First-principles data

ZnCu7 (P2/m), +0.8% biaxial strain in the (001) plane / PBE+D3(BJ) / density of states at the Fermi level: 0.292 states/eV per atom
Pd2Ag3Cu2Ga (Pmmm) / DFT-PBEsol / density of states at the Fermi level: 0.224 states/eV per atom
FeHgBa2S4 (P4/mmm), -1% biaxial strain in the (110) plane / DFT-PBE / density of states at the Fermi level: 0.297 states/eV per atom / spin polarisation near the Fermi level: -77.56 % / largest spin moment on one atom: 2.963 μB
PtCoSi2Ge2 (R-3m) / revTPSS / density of states at the Fermi level: 0.223 states/eV per atom
ZrC (P63/mmc), at 15 GPa / r2SCAN+rVV10+SOC / density of states at the Fermi level: 0.137 states/eV per atom
Sn (Fm-3m) / PBE+rVV10L / density of states at the Fermi level: 0.545 states/eV per atom / mean Fermi velocity: 14.77 10⁵ m/s / shear modulus (Hill average): 5.76 GPa / Young's modulus (Hill average): 16.64 GPa / elastic constant C11: 50.85 GPa / elastic constant C12: 49.96 GPa; vs experiment: Sn (I41/amd): Young's modulus = 50 GPa; Sn (tetragonal, I41/amd): shear modulus = 20.38 GPa (polycrystal)
GaAs (P63/mmc), at 8 GPa / DFT-PBEsol / density of states at the Fermi level: 0.373 states/eV per atom
Hf5CN4 (I4/m) / PW91 / density of states at the Fermi level: 0.247 states/eV per atom
BaSrNb2O6 (P4/mmm) / DFT-PBE / density of states at the Fermi level: 0.247 states/eV per atom
PdFeMn2 (P4/mmm), on the lattice of Mn2FeNi / TPSS / density of states at the Fermi level: 0.904 states/eV per atom / mean Fermi velocity: 2.910 10⁵ m/s / spin polarisation near the Fermi level: 22.75 % / largest spin moment on one atom: 2.865 μB
AuLiSe2 (C2/c) / DFT-PBEsol / density of states at the Fermi level: 0.164 states/eV per atom
HgMg3 (P63/mmc) / PW91 (remark: doubtful: the k-mesh, or the interpolation on it, may be too coarse) / density of states at the Fermi level: 0.370 states/eV per atom